When K2AgVS4 (space group Fddd, No. 70) is calculated with r2SCAN, the theoretical energy gap is 1.5 eV.
When antifluorite Li2O (r2SCAN-optimized structure) is calculated with PBEsol-1/2, the theoretical energy gap is 8.0 eV. Experiment gives it a band gap of 8.0 eV.
When AuTeI (space group P2_1/c, No. 14) is calculated with HSE06, corrected for spin-orbit coupling, the theoretical energy gap is 1.5 eV. When AuTeI (P21/c) is measured, the optical gap is 0.9 eV (approximate value, spectral reflectance).
We ran HSE06 on Ca10Ge16B6O51 (space group Pba2) and found that its theoretical energy gap is 5.0 eV.
We ran G0W0 from PBE on monoclinic NaSbS2 (space group C2/c, No. 15) (r2SCAN-optimized structure) and found that its theoretical energy gap is 1.8 eV. Measurements on NaSbS2 (C2/c) find a band gap of 1.73 eV (monoclinic, powder, 300 K, UV-Vis diffuse reflectance).
We ran HSEsol on La3CuO2S3 (space group Pnma, No. 62) and found that its theoretical energy gap is 1.7 eV.
When Cd4As2Br3 (space group Pa-3, No. 205) (after r2SCAN+rVV10 structural relaxation) is calculated with G0W0 from HSE06, the theoretical energy gap is 2.3 eV.
When spinel CdIn2O4 (space group Fd-3m) is calculated with BEEF-vdW, the theoretical energy gap is 1.0 eV.
When wurtzite MgTe (space group P63mc) is calculated with HSE06+D3, the theoretical energy gap is 3.6 eV. In the lab, MgTe (P63mc) shows a band gap of 3.49 eV (β, wurtzite, direct).
When Ni3TeO6 (space group R3, No. 146) (based on the r²SCAN + U crystal structure) is calculated with G0W0 from r²SCAN+U with spin-orbit coupling, the theoretical energy gap is 3.5 eV. Measurements on Ni3TeO6 (R3) find an optical gap of 2.6 eV (roughly, the onset of strong interband transitions, at 4.2 and 300 K, from optical transmittance, on a single crystal).
When NaCl (r2SCAN-optimized structure) is calculated with G0W0 from r²SCAN, the theoretical energy gap is 8.6 eV. Experimentally, it has a band gap of 8.9 eV.
We ran r²SCAN+D3 on cubic ZrC and found that its theoretical energy gap is 0.0 eV.
We ran G0W0 from r²SCAN on zinc-blende ZnS (space group F-43m) (on the r2SCAN structure) and found that its theoretical energy gap is 3.7 eV. Experimentally, ZnS (F-43m) has a band gap of 3.6 eV (sphalerite).
When CaC2-type BaO2 is calculated with r²SCANh, the theoretical energy gap is 3.5 eV.
We ran an optimally tuned hybrid with spin-orbit coupling on Rh2S3 (space group Pbcn, No. 60) (r2SCAN-optimized structure) and found that its theoretical energy gap is 0.8 eV. Experimentally, it has a band gap of 0.8 eV (orthorhombic, thermal gap).
We ran PBE0 on orthorhombic SiSe2 (space group Ibam) (on the r2SCAN+rVV10 structure) and found that its theoretical energy gap is 3.3 eV. Experiment gives SiSe2 (phase not stated) a band gap of 2.4 eV.
When Bi2Ge3O9 (space group P6_3/m, No. 176) is calculated with r²SCAN0, the theoretical energy gap is 5.8 eV.
When Pb3BiV3O12 (space group Cc) (on the r2SCAN structure) is calculated with DD-r²SCANH with spin-orbit coupling, the theoretical energy gap is 4.1 eV.
We ran an optimally tuned hybrid with spin-orbit coupling on RbY(TeO3)2 (space group Pnma) (on the r2SCAN structure) and found that its theoretical energy gap is 5.3 eV.
We ran DD-r²SCANH with spin-orbit coupling on RbBiGeS4 (space group P2_1/c, No. 14) (after r2SCAN+rVV10 structural relaxation) and found that its theoretical energy gap is 2.6 eV. As measured, RbBiGeS4 (monoclinic) has a band gap of 2.23 eV.
When portlandite Ca(OH)2 is calculated with r²SCAN0, the theoretical energy gap is 7.2 eV.
We ran G0W0 from r²SCAN on NaAsSe2 (space group Pbca, No. 61) (after r2SCAN+rVV10 structural relaxation) and found that its theoretical energy gap is 2.0 eV. Experimentally, NaAsSe2 (Pc) has a band gap of 1.75 eV (powder, optical absorption edge).
We ran HSE06 on K2CuIn3Se6 (space group C2/c, No. 15) and found that its theoretical energy gap is 1.8 eV.
When LiYF4 (space group I41/a) (on the r2SCAN structure) is calculated with G0W0 from HSE06, the theoretical energy gap is 13.1 eV. In the lab, it shows a band gap of 10.5 eV.